Crystal & Space group & Case & Theory & Remark & Result & experiment \\
\hline
trigonal ordered W$_{0.75}$Mo$_{0.25}$S$_{0.5}$Se$_{1.5}$ & #156 & neutral Mo antisite on the W site (site 3 of 3), 36-atom cell, μ$_i$ = μ$_i$(pure element) & PBE+D3(BJ) & - & energy of formation -0.29 eV & - \\
alpha-quartz SiO$_2$ & - & - & PBEsol & - & calculated E$_g$^dir 5.992 eV & SiO2 (P42/mnm): optical gap = 8.75 eV (single crystal, 290 K, optical absorption threshold) \\
pyrite-type AuSb$_2$(001) surface & - & 6.7-Å-thick slab & PBE+D4 & - & calculated E$_{gap}$ 0.00 eV & bulk AuSb2 (Pa-3): band gap = 0 eV (a metal, no gap) \\
cubic VCr & #221 & - & MACE-MPA-0 (machine-learned potential) & - & V/N 12.5 A^3/atom & - \\
ε-Cu3Sn & Pmmn & (001) surface, 9.6 Å film & PBE & doubtful: it includes the strain energy of another functional's geometry & surface energy per unit area 0.72 J m-2 & - \\
alpha-Sn(111) surface & #227 & 3.8 Å layer with hydrogen surface passivation & revPBE+D3(BJ) & - & E$_{vac}$ − E$_{VBM}$ 4.86 eV & - \\
orthorhombic FeCoPdNi & #47 & Ag dopant on a Fe site, 25% Ag-doped & PBE & - & D(E) averaged from about 0.4 eV below to about 0.4 eV above E$_F$ 0.936 states/eV per atom; spin polarization around the Fermi energy -61.38 %; net spin magnetic moment per cell 19.23 Bohr magnetons; largest local spin magnetic moment μ$_{spin}$ 2.871 Bohr magnetons & - \\
Na4BrCl3 & Pm-3m & - & PBE & - & isotropic aggregate V$_S$ 2.376 km/s; Debye temperature Θ$_D$ from the average sound velocity 271.9 K & - \\
D1a MoNi$_4$ & - & - & PBE & - & D(E) averaged from about 0.2 eV below to about 0.2 eV above E$_F$ 1.079 states/eV per atom & - \\
Ga3PAs2 & Imm2 & (100) surface, 6.0 Å film & PBE & - & surface energy per unit area 0.66 J m-2 & - \\
PtNiGeSi & Pmc21 & - & PET-OMat-S (machine-learned potential) & - & E$_{form}$ -0.44 eV per atom & - \\
TaWS4 & P-3m1 & neutral W vacancy, 36-atom cell & LAK & - & D(E) averaged from about 0.4 eV below to about 0.4 eV above E$_F$ 0.328 states/eV per atom & - \\